Q: What does r2SCAN+rVV10 give for ordered In0.5Ga0.5Te (P63mc) (remark: without LO-TO splitting)?
A: The highest-frequency Γ mode without LO–TO splitting is 248 1/cm.

Q: What does PBEsol give for ordered GaP0.6As0.4 (Imm2)?
A: The polycrystalline longitudinal elastic wave velocity vl is 5.552 km s⁻¹, the transverse acoustic velocity vT in polycrystalline form is 3.243 km s⁻¹ and the Debye temperature (elastic) is 387.6 K.

Q: What does PBE0@PBE give for Cs2AgInCl6 double perovskite (Fm-3m) (at 1 GPa)?
A: The computed band gap is 3.09 eV.

Task: estimate the HSE03 result for LaYSc2O6 (P4/mmm).
Answer: computed band gap 3.69 eV

Task: estimate the PBEsol result for SrSe (Fm-3m) (+2.4% [001]/[110] shear strain).
Answer: harmonic mean of the directional hole effective masses 0.394 mₑ

Task: estimate the HSE06 result for ScTaO4 (P-4m2).
Answer: computed band gap 4.15 eV

Q: What does r2SCAN+rVV10 give for half-Heusler TiCoSb (at 4 GPa)?
A: The conduction-band effective mass is 1.94 mₑ.

Q: What does PBEsol give for K2Hg3Si2S8 (C2)?
A: The conduction-band effective mass is 0.44 mₑ.

Task: estimate the PBE+D3(BJ) result for SnPt3SSe7 (P3m1).
Answer: volumetric mass density 8.540 g/cm^3, mean NN distance 2.556 angstrom, cell length a 3.771 angstrom, lattice parameter c 20.35 angstrom and average Sn-site bond length (6 nearest neighbors) 2.667 angstrom

Task: estimate the PW91 result for Na3P (Fm-3m).
Answer: V/N 21.5 A^3/atom
As measured, Na3P (P63/mmc) has a volume of 23.32 Å³/atom (165 K, diffraction).

Q: What does PET-MAD-S 1.6 (machine-learned potential) give for Nb2V2CN3 (Imm2)?
A: The V/N is 9.9 A^3/atom.

Task: estimate the PBEsol result for In3ClBr2 (P-6m2).
Answer: volumetric mass density 4.591 g/cm^3, mean NN distance 3.189 angstrom and average In-site bond length (6 nearest neighbors) 3.207 angstrom

Task: estimate the PBEsol result for RuCoAl (Cmcm) ((001) biaxial strain, ε∥ = +3%, ε⊥ = 0).
Answer: density of states within about 0.2 eV of the Fermi energy 0.930 states/eV per atom, spin polarisation in the vicinity of the Fermi level -24.07 %, maximum site-projected spin moment 1.637 μB and average in-plane stress (σxx + σyy)/2 (tensile > 0) 12.18 GPa

Task: estimate the PBE result for W2CSi (R-3m) (at 3 GPa).
Answer: density of states within about 0.2 eV of the Fermi energy 0.540 states/eV per atom and Fermi velocity averaged over the Fermi surface 5.054 10⁵ m/s

Q: What does PBE give for CdHgSSe (R3m) (-1.5% uniaxial deformation along [0001])?
A: The V/N is 28.2 A^3/atom.

Q: What does r2SCAN+rVV10 give for Pb3SeO6 (Cmcm) (at 6 GPa) (remark: doubtful)?
A: The harmonic mean of the directional hole effective masses is 1.995 mₑ.